Calculated properties

With MS2, we obtain for alpha-GeSe (remark: doubtful: it includes the strain energy of another functional's geometry) a formation energy of -0.19 eV per atom. When it is measured, the formation enthalpy is -50.3 kJ/mol (298.15 K). With MACE-MPA-0 (machine-learned potential), we obtain for C1 Ta1 (space group P6$_{3}$/mmc, No. 194) (started as wurtzite) a formation energy of -0.46 eV per atom. When C1 Ta1 (Fm-3m) is measured, the formation enthalpy is -146.5 kJ/mol (298 K). Calculations on Co1 Mo1 Ta1 (space group P3m1, No. 156) with AM05 (remark: doubtful: it includes the strain energy of another functional's geometry) yield a formation energy of 0.20 eV per atom. Calculations on Co9 Ge2 Nd1 (space group I4$_{1}$/amd, No. 141) with DFT-PBE yield a formation energy of -0.14 eV per atom. With PET-OMat-S (machine-learned potential), we obtain for C3 Hf1 Ta1 W1 (space group I4mm, No. 107) a formation energy of -0.47 eV per atom. With DFT-PBEsol, we obtain for ordered Ga$_{0.4}$Al$_{0.6}$N (space group R3m, No. 160) a formation energy of -1.14 eV per atom. Calculations on Ca3 Cd1 Ce3 Pb1 (space group R-3m, No. 166) with MACE-MPA-0 (machine-learned potential) yield a formation energy of -0.09 eV per atom. Calculations on TiSiO4 (space group P321) with DFT-PBEsol yield a formation energy of -2.86 eV per atom. With PBE+U, we obtain for F8 Ni3 Pd1 (space group R-3, No. 148) a formation energy of -2.06 eV per atom. With PBEsol+D3, we obtain for In3Al3P4As2 (space group Cm) (remark: doubtful: it includes the strain energy of another functional's geometry) a formation energy of -0.35 eV per atom. With DFT-PBE, we obtain for Al1 As2 In4 Sb3 (space group R3m, No. 160) (remark: doubtful: it includes the strain energy of another functional's geometry) a formation energy of -0.13 eV per atom. Calculations on Ge1 Mo1 Si5 W2 (space group Cm, No. 8) with PET-OMAD-S (machine-learned potential) yield a formation energy of -0.42 eV per atom. Calculations on ordered Mg$_{0.75}$Hg$_{0.25}$ (space group P6$_{3}$/mmc, No. 194) with PET-MAD-S 1.6 (machine-learned potential) yield a formation energy of -0.15 eV per atom. Measurements on Mg3Hg (phase not stated) find a formation enthalpy of -84.5 kJ/mol (298 K, Knudsen effusion mass spectrometry). With PET-OMat-S+D3(BJ) (machine-learned potential), we obtain for Ti2Ni2InP (space group R3m) a formation energy of -0.54 eV per atom. With DFT-PBE, we obtain for klockmannite CuSe (space group P63/mmc) a formation energy of -0.12 eV per atom. Experiment gives CuSe (P63/mmc) a formation enthalpy of -39.6 kJ/mol (at 298 K, by calorimetry). With DFT-PBEsol, we obtain for NbW2TaSi5 (space group Cm) a formation energy of -0.35 eV per atom. Calculations on ilmenite-type MnGeO$_{3}$ with DFT-PBEsol yield a formation energy of -1.57 eV per atom. With DFT-PBE, we obtain for Au3 Cd1 (space group Pm-3m, No. 221) a formation energy of -0.13 eV per atom. With DFT-PBE, we obtain for Co1 Er1 Ga1 (space group Pnma, No. 62) a formation energy of -0.49 eV per atom. Calculations on a two-dimensional structure of Ge1 Sb2 Te4 with RPBE+SOC yield a formation energy of -0.11 eV per atom. With DFT-PBEsol, we obtain for As1 Bi1 Pd2 Sr1 (space group I4mm, No. 107) a formation energy of -0.65 eV per atom. Calculations on Er1 F8 Mn2 (space group I-42m, No. 121) with PBE+U yield a formation energy of -3.40 eV per atom. With DFT-PBE, we obtain for Nb1 O5 Ta1 (space group Pm, No. 6) a formation energy of -2.77 eV per atom. With PET-OMat-S (machine-learned potential), we obtain for Ni1 Pd1 (space group R-3m, No. 166) a formation energy of 0.05 eV per atom. With RPBE, we obtain for Ge1 O6 Sc2 Zn1 (space group P-6m2, No. 187) (remark: doubtful: it includes the strain energy of another functional's geometry) a formation energy of -2.27 eV per atom. Calculations on Sr2ZrNbO6 (space group P4/mmm) with DFT-PBEsol yield a formation energy of -3.13 eV per atom. Calculations on Au1 Cu2 Sn1 (space group Amm2, No. 38) with PET-OMat-S (machine-learned potential) yield a formation energy of -0.01 eV per atom. With AM05, we obtain for Ag9 Bi1 In1 Sb1 (space group P3m1, No. 156) a formation energy of 0.02 eV per atom. Calculations on La2 O6 Pb1 Zr1 (space group P2$_{1}$/c, No. 14) with SevenNet-0+D3(BJ) (machine-learned potential) yield a formation energy of -2.94 eV per atom. Calculations on In3 Li5 O4 (space group Cm, No. 8) with DFT (r2SCAN) (remark: doubtful: it includes the strain energy of another functional's geometry) yield a formation energy of -1.39 eV per atom. Calculations on Cd2 Mg2 Se7 Zn3 (space group R3m, No. 160) with DFT-PBE yield a formation energy of -0.82 eV per atom. With SevenNet-l3i5+D3(BJ) (machine-learned potential), we obtain for Hf1 N4 O2 Si2 Ti1 (space group P1, No. 1) a formation energy of -1.83 eV per atom.